Formula; Symmetry; Case; Theory; Remark; Highest-frequency Γ mode without LO–TO splitting [cm⁻¹]; measured
Sc2O3; C2/m; -; r²SCAN; without LO-TO splitting; 677; Sc2O3 (Ia-3): highest zone-centre phonon 669 cm⁻¹ (powder, Raman)
rock-salt sodium bromide; -; pressurized to 6 GPa; GGA-PBEsol; without LO-TO splitting; 205; NaBr (Fm-3m): highest zone-centre phonon 135 cm⁻¹ (film, far-infrared transmission)
cesium nitrite; C2; -; GAM; without LO-TO splitting; 1375; -
YPt3P; P4mm; (001) biaxial strain, ε = -2%; r²SCAN; without LO-TO splitting; 448; -
WPtAg; P4/nmm; (001) biaxial strain, ε = +1.2%; r²SCAN; without LO-TO splitting; 215; -
KTl2AlF6; Fm-3m; -; GGA-PBEsol; without LO-TO splitting; 572; -
Tl2H2I3Br; Fmm2; -; r²SCAN; without LO-TO splitting; 1251; -
Ca2O2Cl3; C2/m; -1% uniaxial strain along [100]; MACE-MPA-0 (machine-learned potential); "doubtful: it relaxed to a cell whose proportions differ from the given one's by over 8%; without LO-TO splitting"; 1082; -